Calculated properties

| Crystal | Symmetry | Case | Theory | Cell volume per atom [A^3/atom] | experiment |
|---|---|---|---|---|---|
| Ru2Al3 | I4/mmm | - | HSE06 hybrid DFT | 13 | - |
| Au2 Ga1 Hf2 In1 | R3m, #160 | 1:1 superlattice | DFT-LDA | 20 | - |
| CaF2 | Fm-3m | - | HSE06 hybrid DFT | 14 | volume 13.59 Å³/atom (diffraction) |
| In1 Nb2 Ta1 | P2/c, #13 | 2:2 superlattice | SevenNet-l3i5 (machine-learned potential) | 20 | - |
| Br1 Cl1 H2 O2 Sr2 | P3m1, #156 | - | r2SCAN meta-GGA | 19 | - |
| Cr3Si-type Mo$_{3}$Si | - | - | DFT (PBEsol) | 14 | volume 14.58 Å³/atom (diffraction) |
| Co2 Fe2 Ni3 Pd3 | Pm, #6 | 1:1 superlattice | EAM (force field) | 12 | - |
| Mo1 N2 W1 | P$\bar{6}$m2, #187 | 4:4 superlattice | SevenNet-l3i5 (machine-learned potential) | 10 | - |
| Ag3 Cu3 In2 | R$\bar{3}$m, #166 | 2:2 superlattice | DFT (PBEsol) | 16 | - |
| Pb1 Rh1 Sn1 | Cmce, #64 | 1:1 superlattice | r2SCAN meta-GGA | 22 | - |
| Bi1 O4 Sb1 | I4$_{1}$/a, #88 | - | r2SCAN meta-GGA | 14 | Bi1 O4 Sb1 (C2/c): volume 12.86 Å³/atom (293 K, diffraction) |
| Co2 Fe3 Mn3 | Pmm2, #25 | 1:1 superlattice | DFT (PBEsol) | 10 | - |
| Cr1 Ga1 Ru2 Zn1 | P4/mmm, #123 | 1:1 superlattice | DFT (PBEsol) | 13 | - |
| B1 C1 Co1 Sc1 | Pmm2, #25 | 2:2 superlattice | r2SCAN meta-GGA | 11 | - |
| N2 Sc1 Y1 | P4/nmm, #129 | 2:2 superlattice | DFT (PBEsol) | 13 | - |
| Bi2 In1 Sn2 Tl1 | Pm, #6 | 2:2 superlattice | mBEEF | 29 | - |